Simulation summary

Formula  Space group  System  Functional  Remark  Result  lab value
Ga3 In1 P2 Sb2  Pm, no. 6  -  MACE-MPA-0 (machine-learned potential)  without LO-TO splitting  highest zone-center phonon frequency 312 cm-1  -
ZrSiC2  P63mc  -  PET-OMat-S (machine-learned potential)  -  formation energy 0.0 eV/atom  -
pre-perovskite lead titanate  -  biaxially strained by +3.6% in the (001) plane  SevenNet-l3i5 (machine-learned potential)  -  energy relative to the unstrained cell 7.520 meV/atom; mean in-plane stress, positive in tension 1.938 GPa  -
PbFCl-type calcium hydride bromide  -  biaxially strained by +2% in the (001) plane  PBE+D3  -  volume 20 Å³/atom  unstrained CaHBr (P4/nmm): volume = 19.62 Å³/atom (diffraction)
Mg2Hg2S3Se  P3m1  -  PBEsol  -  formation energy -0.8 eV/atom  -
Ba2LaTaO6  C2/m  -1% biaxial strain in the (001) plane  RPBE  doubtful  mean electron effective mass 0.77 m_e  -
Fe1 Ni1  C2/m, no. 12  under biaxial strain of +1.5% in the (001) plane, other dimensions fixed  PBEsol  -  mean distance to the nearest neighbour 2.453 Å; shortest distance from Fe to its first shell of neighbours 2.453 Å; longest distance from Fe to its first shell of neighbours 2.569 Å  -
As1 Cd1 Ge1 P1  R3m, no. 160  -  PBEsol  -  lattice constant a 4.102 Å; lattice constant c 19.93 Å; density 4.991 g/cm³; mean distance to the nearest neighbour 2.390 Å; shortest distance from Cd to its first shell of neighbours 2.468 Å; longest distance from Cd to its first shell of neighbours 2.694 Å  -
CoCuAl  F-43m  -  EAM (force field)  -  bulk modulus 113 GPa  -
Au1 Sb1 Sn8  C222, no. 21  -  r2SCAN  -  lattice constant a 6.518 Å; lattice constant b 12.53 Å; lattice constant c 6.748 Å; density 7.643 g/cm³; mean distance to the nearest neighbour 2.934 Å; shortest distance from Au to its first shell of neighbours 2.889 Å  -
Cd3Zn2S3Se2  Cm  +0.75% uniaxial strain along [001]  optB88-vdW  -  hole mass (harmonic mean over directions) 0.251 m_e  -
Bi2 Hg1  P2_1/c, no. 14  constrained to the RhBi2 lattice  PBEsol  -  mean distance to the nearest neighbour 2.794 Å; mean distance from the Hg site to its 6 nearest neighbours 2.855 Å  -
Cd2 S3 Te1 Zn2  P3m1, no. 156  -  PBE+D3  -  volume 25 Å³/atom  -
Sn (tin)  P6_3/mmc, no. 194  biaxially strained by +0.8% in the (11-20) plane  PBEsol  -  volume 35 Å³/atom  unstrained Sn (I41/amd): volume = 27.06 Å³/atom (298 K, diffraction)
Ga1 In1 P1 Sb1  P3m1, no. 156  biaxially strained by +2.4% in the (0001) plane  PBEsol  -  volume 28 Å³/atom  -
Cu1 Ir2  Fm-3m, no. 225  -  LDA  doubtful: it includes the strain energy of another functional's geometry  formation energy 0.8 eV/atom  -